Calculated properties

Cr2SiO4 in Fddd | revTPSS | atomic volume 10.8 Å³/atom [experiment: volume 10.89 Å³/atom (diffraction)]
monoclinic gallium telluride in C2/m, No. 12 | PBE+D3 (remark: of the electrons alone, at long wavelengths) | refractive index 3.37 | n_max − n_min 0.187
cobalt triphosphide in Im3̄, No. 204, on the r2SCAN structure | r²SCAN with its own U and V | calculated energy band gap 0.00 eV [experiment: band gap 0.43 eV (skutterudite, 298 K)]
Be2SiO4 in R-3 | optB88-vdW | atomic volume 9.0 Å³/atom [experiment: volume 8.82 Å³/atom (diffraction)]
FeSb2O4 in P42/mbc | RPBE | maximum Gamma-point phonon wavenumber with the LO-TO correction 666 cm^-1
FeB-type lanthanum monosilicide | BLYP | atomic volume 27.1 Å³/atom [experiment: volume 25.16 Å³/atom (diffraction)]
orthorhombic dysprosium orthoferrite | r²SCAN0 (remark: 4f moments left out) | μ_spin(Fe) 4.06 μ_B
strontium nitrate in Pa3̄, No. 205 | revTPSS | lattice parameter a 7.847 Å [experiment: a = 7.83 Å (G2_1 type, cubic)]
K₂EuSiSe₅ in P2₁/c, No. 14 | BLYP | E_form -1.12 eV atom⁻¹
Li₂ZnGe in F4̄3m, No. 216 | SCAN | atomic volume 14.0 Å³/atom [experiment: volume 14.28 Å³/atom (diffraction)]
delafossite CuAlO2 in R-3m | HSE06 (remark: of the electrons alone, at long wavelengths) | refractive index 2.14 | n_max − n_min 0.260
B1 hafnium carbide | revPBE+D3 | lattice parameter a 4.611 Å [experiment: a = 4.64 Å (powder, X-ray diffraction)]
hexagonal yttrium disilicide, on the r2SCAN structure | RPA | cohesive energy per atom 4.90 eV atom⁻¹
half-Heusler TiNiSn in F-43m | optB86b-vdW | calculated smallest direct gap 1.19 eV
Ga₄SnS₇ in Pc, No. 7 | r²SCAN+D3 | E_form -0.78 eV atom⁻¹
o-silicon phosphide, on the r2SCAN+rVV10 structure | HSE06 | calculated smallest direct gap 1.98 eV [experiment: band gap 1.71 eV]